At the PBEsol level, Mn3AuN (space group P-4m2) (remark: doubtful: the average over energy may be far from the value at the Fermi level itself, and can even change the other way) shows a density of states within about 0.4 eV of the Fermi level of 0.906 states/eV per atom. At the WC level, LiAlSe2 (space group Pmm2) shows a calculated band gap of 2.30 eV. Measurements on LiAlSe2 (Pna21) find a band gap of 3.6 eV (powder, optical band gap). At the HSE12 level, Cu2Cr3NbS8 (space group R-3m, no. 166) shows a volume of 17.8 Å³/atom. According to GW (G0W0@PBEsol), ordered Sn0.5Si0.5O2 (space group Cmmm, no. 65) has a calculated band gap of 4.17 eV. At the PBEsol+DMFT level, RuNi2Ga (space group P4/mmm) (on the lattice of FeNi2Ga) shows a largest lasting moment of a d shell in the paramagnet of 0.255 μB, a largest instantaneous moment of a d shell of 1.490 μB and a mass enhancement of the quasiparticles of 1.575. According to EAM (force field), TiTa4W5 (space group P4/mmm) has a volume of 16.8 Å³/atom. According to PBEsol, LaAg2BiO2Se2 (space group P4mm) has a lowest optical phonon at the zone centre (negative if imaginary) of 37.10 cm⁻¹. At the HSE06 level, Sn3Hg3Se5Te (space group P4mm, no. 99) (remark: doubtful: it includes the strain energy of another functional's geometry) shows a formation energy of -0.25 eV/atom.